Calculated properties

γ-Ge$_3$N$_4$, external pressure of 10 GPa; DFT (PBEsol); minimum optical phonon frequency ω$_{min}$ at the Γ point (imaginary modes negative) 154.2 1/cm; ⟨ε$_∞$⟩ 6.610; orientationally averaged refractive index in the long-wavelength limit 2.571; optical anisotropy Δn (n$_e$ − n$_o$) 0.000 [observed: Ge3N4 (Fd-3m) at ambient pressure: refractive index 2.4 (Brillouin scattering combined with laser ultrasonics)]
NbCrSr$_2$O$_6$ (space group C2/m, no. 12); HSE06 hybrid DFT (remark: not the ground state); calculated band-gap energy 3.3 eV [observed: NbCrSr2O6 (Fm-3m): band gap 2.36 eV (diffuse reflectance)]
Ba2GaBiO6 (space group Fm-3m); DFT (PBEsol); minimum optical phonon frequency ω$_{min}$ at the Γ point (imaginary modes negative) -64.76 1/cm
BS (space group P$\bar{3}$m1, no. 164); RPA@r2SCAN; ΔH$_f$ -0.6 eV per atom
W3MoC4 (space group Pmm2); r2SCAN meta-GGA; volume 10 Å³/atom
NiTaTi$_2$ (space group P4/mmm, no. 123); r2SCAN+rVV10; ΔH$_f$ -0.2 eV per atom
Sc4HfTiIr6 (space group C2/m), +1% biaxial strain in the (100) plane; PET-OMat-S (machine-learned potential); minimum optical phonon frequency ω$_{min}$ at the Γ point (imaginary modes negative) 62.07 1/cm
SnInAg$_{10}$ (space group C2/m, no. 12), biaxial ε$_∥$ = +3%, (001) plane; DFT-LDA; density of states within about 0.4 eV of the Fermi energy 0.271 states/eV per atom